At the DFT (PBEsol) level, tetragonal Mn2Fe2CoNi3 (#99) (20 GPa) (remark: doubtful) shows a net moment of 0.80 μB per atom.
According to DFT-LDA, Bi2RuScO6 (R3) has a net moment of 0.10 μB per atom.
According to DFT-LDA, copper aluminate spinel (same cell size and shape as CuGa2O4) has a net moment of 0.14 μB per atom.
At the DFT-LDA level, cubic BaPbFeBiO6 (#216) (↑↓↑↓ spin stacking of (001) planes) shows a net moment of 0.00 μB per atom.
At the DFT (r2SCAN) level, tetragonal Ni2AlFe (#123) (same cell size and shape as Ni2MnFe) shows a net moment of 0.95 μB per atom.
At the DFT (PBE) level, monoclinic Ru4PtCu4Al3 (#8) (biaxially strained by +1% in the (001) plane) shows a net moment of 0.06 μB per atom.
At the PW91 level, cubic Ni2WSn (#225) (same cell size and shape as Ni2MnSn) shows a net moment of 0.00 μB per atom.
According to DFT (PBE), a 2D sheet of NiAsS3 (same cell size and shape as NiPS3) has a net moment of 0.20 μB per atom.
At the PBE+D3(BJ) level, InVSe4 (P2/m) (+4.5% shear strain between [001] and [010]) shows a net moment of 0.07 μB per atom.
In the lab, LaFeO3 (orthorhombic perovskite, Pnma) at ambient pressure shows a saturation moment per atom of 0.0088 μB (single crystal, in a saturating field, weak ferromagnetic moment of canted antiferromagnet, bulk). According to DFT (PBEsol), cubic lanthanum ferrite (2 GPa) has a net moment of 0.64 μB per atom.
At the DFT (PBEsol) level, hexagonal Eu2AgCuAs2 (#187) (same cell size and shape as Eu2AgCuP2) shows a net moment of 2.34 μB per atom.
At the PBE+U level, orthorhombic Li4MnB2O6 (#58) shows a net moment of 0.39 μB per atom.
At the DFT (PBEsol) level, triclinic CuMnO2 (#2) (biaxially strained by +4.5% in the (001) plane) shows a net moment of 0.00 μB per atom.
At the BLYP level, triclinic nickel metavanadate shows a net moment of 0.22 μB per atom.
At the DFT-LDA level, hexagonal MnNiP (#189) (biaxially strained by +1.5% in the (0001) plane) shows a net moment of 0.71 μB per atom.
At the SCAN level, TiAl3N4 (Pm-3m) (on the lattice of TiGa3N4) shows a net moment of 0.05 μB per atom.
In the lab, BiFeO3 (perovskite) shows a saturation moment per atom of 0.01 μB (in a saturating field, 5 K, weak ferromagnetism of canted antiferromagnet, epitaxial film, SQUID magnetometry). At the rSCAN level, rhombohedral bismuth ferrite (#161) shows a net moment of 0.00 μB per atom.
At the DFT (PBE) level, trigonal Cr2MoO9 (#164) (same cell size and shape as W2MoO9) shows a net moment of 0.05 μB per atom.
According to hybrid DFT (HSE06), MnO2 (P42nm) (at 12 GPa) has a net moment of 0.00 μB per atom.
At the DFT (PBE) level, ScVAs2 (R-3m) (+1.6% biaxial strain in the (0001) plane, other dimensions held) shows a net moment of 0.45 μB per atom.
According to PW91, orthorhombic WTi2VO8 (#47) (under uniaxial strain of -1% in the [100] direction) has a net moment of 0.17 μB per atom.
According to DFT (PBE), rhombohedral nickel stannate (NiSnO3) (#148) has a net moment of 0.00 μB per atom.
According to PW91, rhombohedral AuCrS2 (#166) has a net moment of 0.00 μB per atom.
When unstrained Fe0.5Co0.5 (Pm-3m) is measured, the saturation moment per atom is 2.42 μB (magnetization). According to rSCAN, orthorhombic CoFe (#65) (under uniaxial strain of +0.75% in the [001] direction) has a net moment of 2.29 μB per atom.
According to DFT (PBE), hexagonal ScFeGe (#189) (magnetic ordering: ferromagnetic) has a net moment of 0.60 μB per atom.
According to AM05, LaFeAl2O6 (Fm-3m) (remark: not the ground state) has a net moment of 0.49 μB per atom.
At the vdW-DF-cx level, trigonal VReSe4 (#164) (0.5 GPa) shows a net moment of 0.13 μB per atom.
According to DFT (r2SCAN), cubic strontium cobalt tungstate (Sr2CoWO6) (#225) (2 GPa) has a net moment of 0.30 μB per atom.
At the WC level, CaCu5-type LaNi5 (P6/mmm) (remark: doubtful: the smearing may have much effect on the result) shows a net moment of 0.11 μB per atom.
At the DFT (PBEsol) level, LiMnRhO4 (Imma) (+1% uniaxial strain along [100]) shows a net moment of 0.43 μB per atom.
At the DFT (PBEsol) level, monoclinic Sr2ZrRuO6 (#12) (under uniaxial strain of +1% in the [100] direction) shows a net moment of 0.20 μB per atom.
At the SCAN level, MoMnP2 (P-3m1) shows a net moment of 0.53 μB per atom.